r2SCAN gives Ca on the Ba site (Ca_Ba) in BaAgO₂ [P4/mmm, #123] (dopant: Ca, 12.5%) a length of lattice vector a of 4.258 angstrom, a unit-cell edge length c of 3.599 angstrom, an avg. dopant–NN distance (8 neighbors) of 2.632 angstrom and a change in average atomic volume of -2.484 %.

r2SCAN gives In8P5As2Sb [Amm2] a length of lattice vector a of 8.543 angstrom, a unit cell dimension b of 8.538 angstrom and a unit-cell edge length c of 12.07 angstrom.

HSE06 predicts that Pb substituting for As in a sheet of AsP3 (1 in 12) has a length of lattice vector a of 3.304 angstrom, a unit cell dimension b of 5.828 angstrom, a thickness excluding van der Waals radii of 2.024 angstrom, an avg. dopant–NN distance (3 neighbors) of 2.795 angstrom and a relative change in area per atom of -0.029 %.

PBEsol gives Ti₂In [I4/mmm, #139] a length of lattice vector a of 3.308 angstrom and a unit-cell edge length c of 9.819 angstrom.

HSE06 predicts that Zn₃InAlSe₆ [R3, #146] has a length of lattice vector a of 6.980 angstrom and a unit-cell edge length c of 19.66 angstrom.

r2SCAN predicts that In on the Y site (In_Y) in B1 YN (sublattice concentration 1/16) has a length of lattice vector a of 4.883 angstrom, an avg. dopant–NN distance (6 neighbors) of 2.463 angstrom and a change in average atomic volume of -0.787 %.

HSE06 predicts that Te on the S site (Te_S) (5-fold site) in RbAlS₂ [Ama2, #40] (sublattice concentration 1/16) has a length of lattice vector a of 5.869 angstrom, a unit cell dimension b of 12.62 angstrom, a unit-cell edge length c of 7.207 angstrom, an avg. dopant–NN distance (2 neighbors) of 2.620 angstrom and a change in average atomic volume of 2.661 %.

r2SCAN gives Nb substituting for Ta (next to 5 As, 3 P and 3 Ta) in Ta3MoAs4P4 [Cm] (1 in 9) a length of lattice vector a of 9.069 angstrom, a unit cell dimension b of 3.362 angstrom, a unit-cell edge length c of 13.30 angstrom, an avg. dopant–NN distance (11 neighbors) of 2.816 angstrom and a change in average atomic volume of 0.042 %.

r2SCAN gives I on the Te site (I_Te) (3-fold site) in LaMnOTe₂ [C2/m, #12] (sublattice concentration 1/12) (remark: not the ground state) a length of lattice vector a of 12.20 angstrom, a unit cell dimension b of 4.127 angstrom, a unit-cell edge length c of 9.418 angstrom, an avg. dopant–NN distance (3 neighbors) of 3.036 angstrom and a change in average atomic volume of 1.546 %.

r2SCAN predicts that Se substituting for As in Al4N2PAs [P3m1] (1 in 4) has a length of lattice vector a of 3.517 angstrom, a unit-cell edge length c of 11.63 angstrom, an avg. dopant–NN distance (4 neighbors) of 2.431 angstrom and a change in average atomic volume of 0.569 %.

r2SCAN gives Cl on the B site (Cl_B) (site 1 of 5) in MgB₇ [C2/m, #12] (sublattice concentration 1/56) a length of lattice vector a of 10.13 angstrom, a unit cell dimension b of 10.62 angstrom, a unit-cell edge length c of 6.007 angstrom and a change in average atomic volume of 3.390 %.

HSE06 gives Ca substituting for Mg in MgO [Fm-3m] (1 in 27) a length of lattice vector a of 4.227 angstrom, an avg. dopant–NN distance (6 neighbors) of 2.219 angstrom and a change in average atomic volume of 1.965 %.

r2SCAN predicts that KLaSiSe4 [P21] has a length of lattice vector a of 6.875 angstrom, a unit cell dimension b of 7.045 angstrom and a unit-cell edge length c of 9.041 angstrom.

r2SCAN predicts that Sn on the C site (Sn_C) (site 1 of 3) in Ge₇Si₄C₃ [Cm, #8] (sublattice concentration 1/9) has a length of lattice vector a of 6.396 angstrom, a unit cell dimension b of 3.692 angstrom, a unit-cell edge length c of 21.26 angstrom, a mean nearest-neighbor distance d_NN of the dopant site of 2.472 angstrom and a change in average atomic volume of 3.780 %.

r2SCAN gives Bi₃Sb₂Te₂ [C2/m, #12] a length of lattice vector a of 15.77 angstrom, a unit cell dimension b of 4.478 angstrom, a unit-cell edge length c of 7.539 angstrom, a ρ of 7.486 g/cm^3, a mean distance to the closest neighbouring atom of 3.004 angstrom and an interaxial angle β in the conventional cell of 110.2 degrees.

r2SCAN predicts that Ir substituting for Rh in TaRhCu4 [F-43m] (1 in 4) has a length of lattice vector a of 6.706 angstrom, an avg. dopant–NN distance (16 neighbors) of 2.811 angstrom and a change in average atomic volume of -0.022 %.

PBEsol predicts that Np₃Se₄ [I-43d, #220] has a length of lattice vector a of 8.545 angstrom. Experimentally, it has a = 8.826 Å (diffraction).

r2SCAN predicts that Pd on the Ni site (Pd_Ni) in D011 NiAl₃ (sublattice concentration 1/8) has a length of lattice vector a of 6.640 angstrom, a unit cell dimension b of 7.331 angstrom, a unit-cell edge length c of 4.786 angstrom, an avg. dopant–NN distance (9 neighbors) of 2.553 angstrom and a change in average atomic volume of 1.688 %.

r2SCAN predicts that In substituting for Sb (site 1 of 2) in Ca8BiSb5 [I-4] (1 in 10) has a length of lattice vector a of 9.579 angstrom, a unit-cell edge length c of 9.471 angstrom, an avg. dopant–NN distance (8 neighbors) of 3.535 angstrom and a change in average atomic volume of 1.299 %.

r2SCAN gives ordered Hf₀.₂₅Ti₀.₇₅Ge₀.₅Si₁.₅ [C2, #5] a length of lattice vector a of 4.913 angstrom, a unit cell dimension b of 8.433 angstrom and a unit-cell edge length c of 8.667 angstrom.

r2SCAN gives Sc₃Se₂S₂ [C2/m, #12] a length of lattice vector a of 12.36 angstrom, a unit cell dimension b of 3.729 angstrom, a unit-cell edge length c of 6.581 angstrom, a ρ of 3.963 g/cm^3, a mean distance to the closest neighbouring atom of 2.635 angstrom and an interaxial angle β in the conventional cell of 99.47 degrees.

PBEsol gives F on the O site (F_O) in FeVO₄ [I-4m2, #119] (sublattice concentration 1/16) a length of lattice vector a of 5.804 angstrom, a unit-cell edge length c of 8.164 angstrom, an avg. dopant–NN distance (2 neighbors) of 1.923 angstrom and a change in average atomic volume of 1.349 %.

r2SCAN+rVV10 predicts that TaMo₂SnS₈ [P-6m2, #187] has a length of lattice vector a of 3.316 angstrom and a unit-cell edge length c of 24.58 angstrom.

PBEsol gives Ga on the Fe site (Ga_Fe) in Zr₃FeN [Cmcm, #63] (sublattice concentration 1/6) a length of lattice vector a of 3.263 angstrom, a unit cell dimension b of 11.14 angstrom, a unit-cell edge length c of 8.679 angstrom, an avg. dopant–NN distance (6 neighbors) of 2.737 angstrom and a change in average atomic volume of 1.232 %.

r2SCAN+rVV10 predicts that Sb substituting for Bi (next to 6 Te) in GeBi4STe6 [P-3m1] (1 in 12) has a length of lattice vector a of 4.296 angstrom, a unit-cell edge length c of 24.08 angstrom, an avg. dopant–NN distance (6 neighbors) of 3.100 angstrom and a change in average atomic volume of -0.341 %.

HSE06 gives SiN2 [Pa-3] a length of lattice vector a of 4.421 angstrom. Experimentally, SiN2 (Pa-3) has a = 4.437 Å.

r2SCAN gives Nb substituting for Ta in TaNi3 [Pm-3n] (1 in 8) a length of lattice vector a of 4.610 angstrom, an avg. dopant–NN distance (12 neighbors) of 2.582 angstrom and a change in average atomic volume of 0.056 %.

r2SCAN predicts that Bi on the Sn site (Bi_Sn) in HfRh₆Sn [P4/mmm, #123] (sublattice concentration 1/4) has a length of lattice vector a of 3.933 angstrom, a unit-cell edge length c of 7.854 angstrom, an avg. dopant–NN distance (12 neighbors) of 2.816 angstrom and a change in average atomic volume of 0.724 %.

r2SCAN gives a Li substitutional (Li_Si) in hexagonal diamond Si (sublattice concentration 1/48) a length of lattice vector a of 3.829 angstrom, a unit-cell edge length c of 6.376 angstrom, an avg. dopant–NN distance (4 neighbors) of 2.471 angstrom and a change in average atomic volume of 0.422 %.

r2SCAN predicts that C on the As site (C_As) (site 2 of 2) in InGa₂P₂As [P3m1, #156] (sublattice concentration 1/6) has a length of lattice vector a of 3.964 angstrom, a unit-cell edge length c of 19.49 angstrom, an avg. dopant–NN distance (4 neighbors) of 2.087 angstrom and a change in average atomic volume of -3.394 %.

r2SCAN gives a nanosheet of NbPtSeSTe₂ a length of lattice vector a of 3.643 angstrom, a unit cell dimension b of 6.205 angstrom, a mean distance to the closest neighbouring atom of 2.562 angstrom, a thickness excluding van der Waals radii of 3.586 angstrom, an average distance between Se and its 3 nearest neighbours of 2.539 angstrom and an average distance between S and its 3 nearest neighbours of 2.501 angstrom.

r2SCAN gives Al on the Si site (Al_Si) (next to 3 Co, 5 Hf and 1 Si) in Hf₃CoSi₃ [C2/m, #12] (sublattice concentration 1/18) a length of lattice vector a of 9.809 angstrom, a unit cell dimension b of 3.821 angstrom, a unit-cell edge length c of 12.67 angstrom, an avg. dopant–NN distance (9 neighbors) of 2.605 angstrom and a change in average atomic volume of 0.571 %.